Simulation summary

With PBEsol, we obtain for hexagonal close-packed rhenium an a of 2.751 Å, a c of 4.442 Å, a theoretical density of 21.24 g/cm^3, an average nearest-neighbor distance of 2.730 Å, a min. Re–1NN distance of 2.730 Å and a first-shell Re bond distance (max.) of 2.751 Å. Experimentally, Re (P63/mmc) has a = 2.76, c = 4.458 Å (hexagonal) and a density of 21.1 g/cm³ (at STP).
Calculations on tetragonal GaAl2As2Sb (space group I-4m2) with PBEsol yield a V/N of 24.9 A^3/atom.
With rigid-ion Morse (force field), we obtain for wurtzite zinc(II) oxide (+2.4% biaxial strain parallel to (0001)) a strain energy per atom of 6.748 meV per atom and a mean in-plane stress σ∥ (positive = tensile) of 3.534 GPa.
Calculations on rock-salt barium sulphide (pressure: 3 GPa) with WC yield a V/N of 30.1 A^3/atom. Experimentally, BaS (Fm-3m) at ambient pressure has a volume of 32.58 Å³/atom (diffraction).
Calculations on B2 YZn (space group Pm-3m) with PET-OMat-S (machine-learned potential) yield a V/N of 22.9 A^3/atom. Experimentally, YZn (Pm-3m) has a volume of 22.90 Å³/atom (diffraction).
With PBE, we obtain for orthorhombic AgCuSn2 (space group Pmm2) an electronic density of states near the Fermi level (within about 0.2 eV) of 0.365 states/eV per atom.
With SCAN, we obtain for GaBP2 (space group P3m1) a ΔEf of -0.17 eV atom⁻¹.
With PBEsol, we obtain for Ti2AlN MAX phase (+1.2% biaxial strain parallel to (0001)) an a of 3.000 Å, a c of 13.43 Å, a theoretical density of 4.337 g/cm^3, an average nearest-neighbor distance of 2.258 Å, a min. Al–1NN distance of 2.816 Å and a first-shell Al bond distance (max.) of 3.000 Å. Experiment gives unstrained Ti2AlN (211 MAX phase, P63/mmc) a density of 4.25 g/cm³. Experiment gives unstrained Ti2AlN (MAX phase, P63/mmc) a = 2.98, c = 13.61 Å.
Calculations on tetragonal ordered ZnS0.5Te0.5 (space group P-4m2) with HSE06 yield a calculated energy gap of 1.92 eV. Experiment gives ZnS0.5Te0.5 (alloy) a band gap of 2.36 eV.
With PET-OMAD-S (machine-learned potential), we obtain for tetragonal ordered In0.75Ga0.25N (space group P-4m2) a Hill shear modulus of 57.48 GPa, an E_VRH of 151.7 GPa, an elastic stiffness coefficient c11 of 234.5 GPa, an elastic stiffness coefficient c12 of 64.76 GPa, an elastic stiffness coefficient c13 of 118.8 GPa and an elastic stiffness coefficient c33 of 187.2 GPa.
With PBEsol, we obtain for hexagonal HfMoN2 (space group P-6m2) (remark: doubtful) a basal-plane ρe-ph at 300 K of 39.58 μΩ·cm, a c-axis ρe-ph at 300 K of 255.6 μΩ·cm, a λe-ph of 0.287 and an electron mean free path (EMFP) at 300 K of 6.683 nm.
With PBE+D3(BJ), we obtain for tetragonal lanthanum aluminum germanide (space group I4_1md) (pressure: 1.5 GPa) (remark: doubtful) an electronic density of states near the Fermi level (within about 0.2 eV) of 0.170 states/eV per atom.
Calculations on tetragonal HfNbC2 (space group P4/mmm) with PET-MAD-S 1.6 (machine-learned potential) yield a Hill shear modulus of 177.7 GPa, an E_VRH of 431.7 GPa, an elastic stiffness coefficient c11 of 489.3 GPa, an elastic stiffness coefficient c12 of 177.0 GPa, an elastic stiffness coefficient c13 of 88.81 GPa and an elastic stiffness coefficient c33 of 580.8 GPa.
Calculations on Ge3Si (space group P-4m2) (-3% biaxial strain in the (001) plane) with PBEsol yield an elastic stiffness coefficient c44 of 62.78 GPa, a strain energy per atom of 18.52 meV per atom, a mean in-plane stress σ∥ (positive = tensile) of -4.672 GPa, a νH of 0.257, a polycrystalline longitudinal sound velocity of 5.684 km s⁻¹ and a transverse acoustic velocity vT in polycrystalline form of 3.251 km s⁻¹.
With GLLB-SC, we obtain for rhombohedral KYS2 (space group R-3m) a calculated lowest direct bandgap of 5.078 eV.
Calculations on hexagonal molybdenum phosphide (space group P-6m2) (uniaxially strained by +1.6% along [0001]) with PBEsol yield a mean transverse normal strain of -0.520 %.
With PBEsol, we obtain for cubic boron phosphide (uniaxially strained by +0.75% along [111]) a Hill shear modulus of 162.7 GPa, an E_VRH of 367.7 GPa, a strain energy per atom of 0.679 meV per atom, a σ_uniaxial (tensile > 0) of 3.051 GPa and a νH of 0.130. When unstrained BP (F-43m) is measured, the shear modulus is 136 GPa, the Young's modulus is 324 GPa and the Poisson's ratio is 0.19.
With optB88-vdW, we obtain for B11 ZrAg (space group P4/nmm) a V/N of 20.2 A^3/atom. Measurements on it find a volume of 19.85 Å³/atom (diffraction).
Calculations on face-centered cubic rhodium metal with SCAN yield a V/N of 13.5 A^3/atom. In the lab, it shows a volume of 13.75 Å³/atom (diffraction).
Calculations on SrZn2As2 (space group P-3m1) with WC yield a V/N of 21.9 A^3/atom.
Calculations on alpha-aluminum with PBE yield a V/N of 16.4 A^3/atom. Measurements on it find a volume of 16.60 Å³/atom (diffraction).
With PET-MAD-S 1.6 (machine-learned potential), we obtain for trigonal HfWSi (space group P3m1) an elastic stiffness coefficient c44 of 102.4 GPa, a νH of 0.330, a polycrystalline longitudinal sound velocity of 4.387 km s⁻¹, a transverse acoustic velocity vT in polycrystalline form of 2.209 km s⁻¹ and an elastic Debye temperature θD of 282.8 K.
Calculations on trigonal TiRhAl2 (space group P3m1) with r2SCAN yield a V/N of 15.3 A^3/atom.
With r2SCAN, we obtain for beta-lithium antimonide (pressure: 1.5 GPa) a V/N of 16.8 A^3/atom. As measured, Li3Sb (Fm-3m) at ambient pressure has a volume of 17.75 Å³/atom (diffraction).